DFT results

Task: estimate the SevenNet-l3i5 (machine-learned potential) result for Ca2O6TiZr in #12.
Answer: volume per atom 12.5 Å³ per atom

Task: estimate the DFT-PBEsol result for GaN3Sc2 in #139.
Answer: volume per atom 10.7 Å³ per atom

Task: estimate the DFT-PBEsol result for GaSbSTe2 in Imm2.
Answer: volume per atom 25.5 Å³ per atom

Task: estimate the r2SCAN+rVV10 result for PbSe2SnTe in #160.
Answer: volume per atom 29.2 Å³ per atom

Q: What does PET-OMat-S (machine-learned potential) give for rock-salt RbH in Fm-3m?
A: The volume per atom is 27.7 Å³ per atom.
As measured, it has a volume of 27.35 Å³/atom (298 K, diffraction).

Task: estimate the DFT-PBE result for BrCa2Cl5Cs2 in #139.
Answer: volume per atom 33.6 Å³ per atom

Q: What does DFT-PBE give for Al2Ni in #71?
A: The volume per atom is 13.5 Å³ per atom.

Q: What does DFT-PBEsol give for glaserite-type K3NaSe2O8 in P-3m1?
A: The volume per atom is 15.9 Å³ per atom.
Measurements on it find a volume of 16.29 Å³/atom (diffraction).